* C7H3F2P in P2_1/m: HSE06+D3(BJ) (remark: doubtful: the cell isn't fully relaxed) average electron effective mass 2.46 m₀
* Au6GdSi2 in P4/mmm: PBEsol+SOC highest spin magnetic moment among all atomic sites 6.708 μB, maximum magnitude of the site-projected orbital moment 0.119 μB
* Al4B3Sb7 in Imm2: SCAN (remark: doubtful) average electron effective mass 0.19 m₀
* Fe2Pd3Pt2Ni in Amm2: LDA net spin moment 0.92 μB per atom
* ordered Sr2Sn0.5Ge0.5O4 in Cmmm: rigid-ion Morse (force field) volume 14.0 Å^3/atom
* Sb2Se2Te in R-3m, +1% uniaxial strain along [11-20]: HSE06+D3 strain averaged over the two transverse directions -0.348 %
* CoPd4In in Cmmm, on the lattice of AuPd4In: r²SCAN net spin moment 0.42 μB per atom
* ordered Zn0.6Hg0.4S0.2Te0.8 in R3m: GGA-PBEsol (remark: without LO-TO splitting) highest phonon wavenumber at q = 0 (without LO–TO splitting) 260 cm-1
* Pt4Cu3Al in I4/mmm, +2% biaxial strain in the (001) plane: MACE-MPA-0 (machine-learned potential) volume 14.0 Å^3/atom
* AgBiCoIn in Pmn2_1, -2.25% uniaxial strain along [100], other dimensions held: r²SCAN average nearest-neighbour interatomic distance 2.650 Å, min. In–1NN distance 2.620 Å, d_max from In to its first coordination shell 2.808 Å
* Zr4TiTaN6 in Amm2, +1% biaxial strain in the (100) plane: GGA-PBEsol volume 11.3 Å^3/atom
* Ba2O9SrZr3 in Pmm2: HSE theoretical E_g^dir 5.105 eV
* Ba3Ni2O6 in I4/mmm: r²SCAN length of lattice vector a 3.903 Å, unit-cell edge length c 21.57 Å, mass per unit volume 6.320 g/cm^3, average nearest-neighbour interatomic distance 2.158 Å
* TeZn: GGA-PBEsol ΔE relative to P63mc (form 1) -3.09 meV atom⁻¹
* Ca2Sb2SeSr2 in I4/mmm: MS1 volume 35.6 Å^3/atom
* CaCoSb2 in P4/nmm, at 2 GPa: GGA-PBEsol length of lattice vector a 4.230 Å, unit-cell edge length c 9.653 Å, mass per unit volume 6.585 g/cm^3, average nearest-neighbour interatomic distance 2.785 Å, min. Sb–1NN distance 2.493 Å, d_max from Sb to its first coordination shell 3.255 Å
* Pd2CuSn in P4/mmm: GGA-PBEsol C13 143.1 GPa, C33 221.3 GPa, C44 64.88 GPa, polycrystalline Poisson's ratio ν (Hill average) 0.353, longitudinal sound velocity v_l (polycrystalline) 4.680 km s⁻¹, polycrystalline transverse sound velocity 2.228 km s⁻¹
* Ba2CuF2O2 in I4/mmm, at 8 GPa: PBEsol+DMFT (remark: doubtful: the run may have ended in a false, metastable or unconverged electronic or spin state) theoretical E_g 0.00 eV
* HfTiS3Se in Cm: PET-MAD-S 1.6+D3(BJ) (machine-learned potential) G_H 25.01 GPa, E_Hill 61.80 GPa, polycrystalline Poisson's ratio ν (Hill average) 0.235
* InSc2Se in R-3m, +1.5% uniaxial strain along [11-20]: PET-OMat-S (machine-learned potential) volume 22.8 Å^3/atom
* AgSe in I4/m, -2.4% uniaxial strain along [001]: r²SCAN length of lattice vector a 8.800 Å, unit-cell edge length c 5.104 Å, mass per unit volume 6.279 g/cm^3, average nearest-neighbour interatomic distance 2.552 Å, min. Ag–1NN distance 2.552 Å, d_max from Ag to its first coordination shell 2.616 Å
* CdGa2S2Se2 in P1: PET-OMat-S (machine-learned potential) volume 25.4 Å^3/atom
* Y3AgCd2 in P-3m1: r²SCAN mass per unit volume 6.551 g/cm^3, average nearest-neighbour interatomic distance 3.184 Å, length of lattice vector a 5.229 Å, unit-cell edge length c 6.417 Å, avg. NN distance at the Ag site (8 neighbors) 3.189 Å
* C2N2S3 in Pnma: rVV10 (remark: doubtful: it relaxed to a cell whose proportions differ from the given one's by over 8%) harmonic mean of the directional hole effective masses 2.745 m₀
* CoCr6Nb2NiTi2 in P2/m: r²SCAN volume 13.2 Å^3/atom
* PbSr4Te5 in I4/mmm: SevenNet-l3i5 (machine-learned potential) formation energy -1.49 eV per atom
* Ag4ScTi in P4/mmm: r²SCAN N(E) within ~0.2 eV of E_F 0.355 states/eV per atom, degree of spin polarisation around E_F 8.17 %, highest spin magnetic moment among all atomic sites 0.755 μB
* CoInSr in Pnma, on the lattice of SrIrIn: HSE theoretical E_g 0.00 eV
* CInOY in P6_3mc: SevenNet-l3i5 (machine-learned potential) (remark: without LO-TO splitting) highest phonon wavenumber at q = 0 (without LO–TO splitting) 455 cm-1
* Al3CuNiPtZr3 in P-6: MACE-MPA-0 (machine-learned potential) formation energy -0.73 eV per atom
* Cs2LaO4Y in P2/m: optB88-vdW (remark: doubtful: it includes the strain energy of another functional's geometry) formation energy -3.01 eV per atom
* Ca3Cl2Fe2O5 in I4/mmm: r²SCAN theoretical E_g 0.00 eV; vs experimental value: optical gap = 2.08 eV (from a direct-gap Tauc fit, at an unstated temperature, by optical absorption)